DFT results

According to DFT (r2SCAN), orthorhombic Sc₅IrPt₂ (Pbam) has a n(Sc 3d) per atom summed over filled states of 1.8, an occupied Sc 3d band centre relative to E_F of -2.26 eV, a n(Ir 5d) per atom summed over filled states of 8.2, an occupied Ir 5d band centre relative to E_F of -3.02 eV, a n(Pt 5d) per atom summed over filled states of 9.0 and an occupied Pt 5d band centre relative to E_F of -3.69 eV.

At the r2SCAN+rVV10 level, trigonal Ta₃TeI₃Br₄ (P3m1) shows an effective mass of electrons of 1.90 m0.

At the DFT (r2SCAN) level, cubic SrLaMg₄ (F4̄3m) shows an unscreened intraband plasma energy of 3.01 eV, a lowest plasmon energy of 10.00 eV, a localised surface plasmon Q factor (−ε_1/ε_2) for 633 nm light of 1.4, a percentage of solar radiation absorbed by an opaque slab of 30 %, a daylight transmittance of a 10 nm film of 46 % and a mean interband ε″ (800–2500 nm) of 55.

At the r2SCAN shifted to the HSE06 gap level, monoclinic YSe₃O₉ (Cc) shows a calculated excess of the optical onset over the energy gap of 0.20 eV, a direct absorption onset at α = 10 μm⁻¹ of 2.20 eV, a linear absorption coefficient (direct transitions, 589 nm) of 0.00 per μm and a photovoltaic efficiency limit of a 0.5 μm film from direct optical transitions of 18.0 %.

According to DFT (r2SCAN), trigonal Sc₃Sb₂S (P3̄m1) has a n(S 3p) per atom summed over filled states of 4.8 and an occupied S 3p band centre relative to E_F of -5.32 eV.

According to r2SCAN+rVV10, monoclinic C₁₈H₈O₂S₂ (P2₁/c) has an energy spacing of the two uppermost valence bands of 0.00 eV.

According to DFT (r2SCAN), orthorhombic Zr₁₁Pt₄Zn₉ (Cmmm) has an orbital-resolved DOS at E_F for Zr 4d (eV⁻¹ per Zr atom) of 0.79, an orbital-resolved DOS at E_F for Pt 5d (eV⁻¹ per Pt atom) of 0.19 and an orbital-resolved DOS at E_F for Zn 3d (eV⁻¹ per Zn atom) of 0.010.

At the DFT (r2SCAN) level, tetragonal VN (I4₁md) shows a K_0 of 357 GPa. In experiments on VN (Fm-3m), the bulk modulus is 267.7 GPa (film, from elastic constants measured by line-focus acoustic microscopy).